{"compound": "intermetallic YZn", "space_group": "#166", "method": "optB88-vdW", "calculated bandgap energy [eV]": 0.00, "observed": "YZn (Pm-3m): band gap 0 eV (a metal, no gap)"}
{"compound": "BaHgO2", "space_group": "R-3m", "method": "LDA", "calculated bandgap energy [eV]": 2.22}
{"compound": "ordered Ga0.25Al0.75N", "space_group": "#156", "method": "HSE06@PBE", "calculated bandgap energy [eV]": 4.72, "observed": "Ga0.25Al0.75N (alloy, wurtzite, P63mc): band gap 5.25 eV (film, 300 K, deep-UV photoluminescence)"}
{"compound": "2H-CuInO2", "system": "pressure: 4 GPa", "method": "HSE06", "calculated bandgap energy [eV]": 1.82}
{"compound": "gallium aluminum phosphide (GaAl2P3)", "space_group": "#119", "system": "+1.6% strain applied along the [001] axis", "method": "LDA", "calculated bandgap energy [eV]": 1.37}
{"compound": "silver aluminum telluride (AgAlTe2)", "space_group": "#122", "method": "HSE06@PBE", "calculated bandgap energy [eV]": 2.01, "observed": "band gap 2.27 eV (chalcopyrite, 300 K)"}
{"compound": "ordered In0.5Al0.5P0.5As0.5", "space_group": "#25", "system": "(001) in-plane biaxial strain of -1.5%", "method": "PBEsol+D3(BJ)", "calculated bandgap energy [eV]": 0.96}
{"compound": "CaZn3O4", "space_group": "P-43m", "method": "HSE06@PBE", "calculated bandgap energy [eV]": 3.18}